We ran GFN1-xTB (tight binding) on bismuth monotelluride (BiTe) (Fm-3m) (+0.5% biaxial strain in the (110) plane) (remark: without LO-TO splitting) and found that its highest phonon wavenumber at q = 0 (without LO–TO splitting) is 159 cm^-1. In experiments on BiTe (P-3m1), the highest zone-centre phonon is 128 cm⁻¹ (film, Raman at room temperature).
When SnWO5 (Pmm2) is calculated with CHGNet 0.3.0 (machine-learned potential) (remark: doubtful; without LO-TO splitting), the highest phonon wavenumber at q = 0 (without LO–TO splitting) is 872 cm^-1.
When wurtzite cadmium oxide is calculated with PBE (remark: without LO-TO splitting), the highest phonon wavenumber at q = 0 (without LO–TO splitting) is 426 cm^-1. In experiments on CdO (rocksalt, Fm-3m), the highest zone-centre phonon is 262 cm⁻¹ (infrared measurements).
We ran EAM (force field) on Fe3Pd5 (Pmm2) (remark: without LO-TO splitting) and found that its highest phonon wavenumber at q = 0 (without LO–TO splitting) is 244 cm^-1.
When C15 CaRh2 is calculated with PET-OMat-S (machine-learned potential) (remark: without LO-TO splitting), the highest phonon wavenumber at q = 0 (without LO–TO splitting) is 249 cm^-1.
When CdPbTe2 (R3m) is calculated with PET-OMat-S (machine-learned potential) (remark: without LO-TO splitting), the highest phonon wavenumber at q = 0 (without LO–TO splitting) is 127 cm^-1.
We ran r2SCAN+rVV10 on zirconium disulfide (ZrS2) (P-3m1) (remark: without LO-TO splitting) and found that its highest phonon wavenumber at q = 0 (without LO–TO splitting) is 329 cm^-1. Measurements on it find a highest zone-centre phonon of 335 cm⁻¹ (Raman at room temperature).
When Pd2Au (Immm) (+6.75% shear strain between [100] and [010]) is calculated with EAM (force field) (remark: without LO-TO splitting), the highest phonon wavenumber at q = 0 (without LO–TO splitting) is 176 cm^-1.
When sodium oxide (Na2O) (Pn-3m) is calculated with PBE+D3 (remark: without LO-TO splitting), the highest phonon wavenumber at q = 0 (without LO–TO splitting) is 435 cm^-1.
We ran PBEsol on ordered Ge0.5Si0.5O2 (Cmmm) (+1.6% uniaxial strain along [100]) (remark: without LO-TO splitting) and found that its highest phonon wavenumber at q = 0 (without LO–TO splitting) is 858 cm^-1.
We ran PBE on In3P2As (Imm2) (remark: without LO-TO splitting) and found that its highest phonon wavenumber at q = 0 (without LO–TO splitting) is 309 cm^-1.
When Cd2PI (R3m) is calculated with PBE+D3(BJ) (remark: without LO-TO splitting), the highest phonon wavenumber at q = 0 (without LO–TO splitting) is 297 cm^-1.